DFT results

beta-yttrium disilicate
functional: PBEsol
average volume per atom: 12.9 Å³ per atom
observed: volume = 12.92 Å³/atom (280 K, diffraction)

alpha-cristobalite germanium dioxide (space group P41212), +0.8% isotropic strain within the (110) plane
functional: HSE06@PBE
calculated Eg^dir: 5.301 eV
observed: unstrained GeO2 (rutile, P42/mnm): band gap = 4.68 eV (10 K, optical absorption)